Computed values

Q: What does DFT (PBE) give for MnCo6Pt (space group P4/mmm) (under biaxial strain of +1.5% in the (100) plane, other dimensions fixed) (remark: doubtful: the average over energy may be far from the value at the Fermi level itself, and can even change the other way)?
A: The near-Fermi-level density of states (DOS, window half-width ≈ 0.2 eV) is 1.512 states/eV per atom and the spin polarization near the Fermi level is -26.90 %.

Q: What does DFT (PBEsol) give for Ni?
A: The volume is 10 A^3/atom.
As measured, Ni (Fm-3m) has a volume of 10.94 Å³/atom (diffraction).

Task: estimate the DFT (PBEsol) result for AlBP2 (space group P3m1).
Answer: formation energy from the elements -0.2 eV atom⁻¹

Q: What does DFT (PBE) give for Fe3N4 (space group Fd-3m)?
A: The near-Fermi-level density of states (DOS, window half-width ≈ 0.4 eV) is 0.663 states/eV per atom, the spin polarization near the Fermi level is -24.47 % and the largest local magnetic moment (spin contribution) is 1.314 Bohr magnetons.

Task: estimate the DFT (PBEsol) result for ordered Zr0.75Ti0.25Si (space group Pm) ([010] axis strained uniaxially by -3%).
Answer: volume 16 A^3/atom

Task: estimate the PET-OMat-S (machine-learned potential) result for Mg2Zn4S5Se (space group P3m1) (remark: without LO-TO splitting).
Answer: highest-frequency Γ mode without LO–TO splitting 391 cm^-1

Q: What does DFT (r2SCAN) give for SnGe3S4 (space group C2/m)?
A: The calculated density is 4.562 g/cm^3, the average nearest-neighbor distance is 2.594 Å, the lattice parameter a is 12.87 Å, the b lattice parameter is 3.885 Å, the lattice parameter c is 6.882 Å and the angle β between the conventional lattice vectors a and c is 100.5 degrees.

Q: What does optB88-vdW give for ordered Ge0.5Si0.5N (space group P3m1)?
A: The electron effective mass m* is 0.53 m0.